DFT results

1. CsAuAgCl3 (space group Ama2): GGA-PBE crystallographic density Dx 4.307 g/cm3, average nearest-neighbor distance 2.662 Å, lattice parameter a 6.223 Å, b 14.36 Å, length of lattice vector c 9.392 Å, average Ag-site bond length (2 nearest neighbors) 2.549 Å
2. Cd2HgS3 (space group P3m1): GGA-PBEsol crystallographic density Dx 5.763 g/cm3, average nearest-neighbor distance 2.531 Å, lattice parameter a 4.141 Å, length of lattice vector c 10.12 Å, average S-site bond length (4 nearest neighbors) 2.534 Å
3. AlP (space group P-6m2): GGA-PBEsol crystallographic density Dx 2.927 g/cm3, average nearest-neighbor distance 2.544 Å, lattice parameter a 3.538 Å, length of lattice vector c 3.033 Å, shortest distance between aluminum and a neighbouring atom 2.544 Å; vs expt.: AlP (cubic, F-43m): density = 2.4 g/cm³ (300 K)
4. NiSnBi2O8 (space group C2/m): GGA-PBE crystallographic density Dx 7.265 g/cm3, average nearest-neighbor distance 1.942 Å, lattice parameter a 10.43 Å, b 5.257 Å, length of lattice vector c 6.140 Å, ∠(a, c) of the conventional cell 100.8 degrees
5. Ga2AlAs3 (space group P3m1): GGA-PBEsol crystallographic density Dx 4.751 g/cm3, average nearest-neighbor distance 2.453 Å, lattice parameter a 4.010 Å, length of lattice vector c 9.818 Å, average As-site bond length (4 nearest neighbors) 2.455 Å
6. CoAl (space group R-3m): GGA-PBE crystallographic density Dx 5.500 g/cm3, average nearest-neighbor distance 2.471 Å, lattice parameter a 2.708 Å, length of lattice vector c 24.50 Å, average Co-site bond length (12 nearest neighbors) 2.590 Å; vs expt.: CoAl (Pm-3m): density = 6.04 g/cm³
7. In2AlNAs2 (space group P3m1): GGA-PBE crystallographic density Dx 5.153 g/cm3, average nearest-neighbor distance 2.295 Å, lattice parameter a 3.992 Å, length of lattice vector c 9.820 Å, average distance from the Al site to its first coordination shell 1.879 Å
8. TiHfSi4 (space group F222): GGA-PBE crystallographic density Dx 6.139 g/cm3, average nearest-neighbor distance 2.594 Å, lattice parameter a 4.941 Å, b 8.474 Å, length of lattice vector c 8.752 Å, average Hf-site bond length (10 nearest neighbors) 2.757 Å
9. H4NiO2Cl2 (space group C2/m): GGA-PBE crystallographic density Dx 2.429 g/cm3, average nearest-neighbor distance 1.380 Å, length of lattice vector c 3.541 Å, ∠(a, c) of the conventional cell 103.0 degrees, average Ni-site bond length (2 nearest neighbors) 2.038 Å; vs expt.: density = 2.622 g/cm³ (single crystal, direct density measurement)
10. PbCaNbSnO6 (space group F-43m): GGA-PBEsol crystallographic density Dx 6.966 g/cm3, average nearest-neighbor distance 2.174 Å, lattice parameter a 8.088 Å, average Nb-site bond length (6 nearest neighbors) 1.996 Å
11. CuAu-ordered InGaSb2: GGA-PBE crystallographic density Dx 5.354 g/cm3, average nearest-neighbor distance 2.753 Å, lattice parameter a 4.539 Å, length of lattice vector c 6.444 Å, average Sb-site bond length (4 nearest neighbors) 2.785 Å
12. ZrSi2Ge3 (space group I-4m2): GGA-PBE crystallographic density Dx 4.149 g/cm3, average nearest-neighbor distance 2.474 Å, lattice parameter a 4.007 Å, length of lattice vector c 18.21 Å, average Zr-site bond length (4 nearest neighbors) 2.679 Å
13. Te3MoO12 (space group P4/mmm): r²SCAN crystallographic density Dx 5.224 g/cm3, lattice parameter a 5.322 Å, length of lattice vector c 7.526 Å, average Te-site bond length (5 nearest neighbors) 1.882 Å
14. Hf2Sn2PtTe10 (space group P3m1): rev-vdW-DF2 crystallographic density Dx 7.569 g/cm3, average nearest-neighbor distance 2.889 Å, lattice parameter a 4.060 Å, length of lattice vector c 31.74 Å, average Te-site bond length (3 nearest neighbors) 2.892 Å
15. NdAuPb (space group P-3m1): GGA-PBEsol crystallographic density Dx 11.34 g/cm3, average nearest-neighbor distance 2.997 Å, lattice parameter a 4.781 Å, length of lattice vector c 8.115 Å, shortest distance between gold and a neighbouring atom 2.764 Å
16. Sr2AlSbO6 (space group Fm-3m), +2.25% uniaxial strain along [110]: GGA-PBE crystallographic density Dx 5.672 g/cm3, average nearest-neighbor distance 2.111 Å, shortest bond length from O to its first coordination sphere 1.907 Å, maximum distance from O to its first-shell neighbors 2.008 Å, average strain perpendicular to the loading direction -0.460 %
17. MgHg3S2Se2 (space group Amm2): GGA-PBEsol crystallographic density Dx 6.648 g/cm3, average nearest-neighbor distance 2.541 Å, lattice parameter a 4.233 Å, b 8.422 Å, length of lattice vector c 11.88 Å, average Hg-site bond length (4 nearest neighbors) 2.600 Å
18. Pb3HfTi2O9 (space group P4/mmm): GGA-PBEsol crystallographic density Dx 9.063 g/cm3, average nearest-neighbor distance 2.127 Å, lattice parameter a 4.003 Å, length of lattice vector c 11.89 Å, average Hf-site bond length (6 nearest neighbors) 2.031 Å
19. RbCdBr3 (space group P6_3/mmc): r²SCAN crystallographic density Dx 4.290 g/cm3, average nearest-neighbor distance 2.990 Å, lattice parameter a 7.619 Å, length of lattice vector c 6.740 Å, shortest distance between cadmium and a neighbouring atom 2.785 Å; vs expt.: RbCdBr3 (NH4CdCl3 type, Pnma): density = 4.68 g/cm³
20. GePb3C4 (space group Pmm2): r2SCAN+rVV10 crystallographic density Dx 9.140 g/cm3, average nearest-neighbor distance 2.056 Å, lattice parameter a 2.735 Å, b 3.123 Å, length of lattice vector c 15.79 Å, average distance from the Pb site to its first coordination shell 2.942 Å
21. AgLaNCl (space group R3m): rev-vdW-DF2 crystallographic density Dx 6.058 g/cm3, average nearest-neighbor distance 2.604 Å, lattice parameter a 3.859 Å, length of lattice vector c 18.89 Å, average La-site bond length (3 nearest neighbors) 2.420 Å
22. TaTi3N4 (space group P-3m1): GGA-PBE crystallographic density Dx 7.768 g/cm3, average nearest-neighbor distance 2.163 Å, lattice parameter a 2.933 Å, length of lattice vector c 10.92 Å, average Ti-site bond length (6 nearest neighbors) 2.161 Å
23. HfPdSe4 (space group P2/m): rev-vdW-DF2 crystallographic density Dx 7.329 g/cm3, average nearest-neighbor distance 2.588 Å, lattice parameter a 5.886 Å, b 3.753 Å, length of lattice vector c 6.165 Å, ∠(a, c) of the conventional cell 91.68 degrees
24. 2H-CuScO2 (space group P63/mmc): LDA crystallographic density Dx 4.803 g/cm3, average nearest-neighbor distance 1.867 Å, lattice parameter a 3.165 Å, length of lattice vector c 11.20 Å, average Sc-site bond length (6 nearest neighbors) 2.086 Å; vs expt.: a = 3.216, c = 11.409 Å (11 K, diffraction)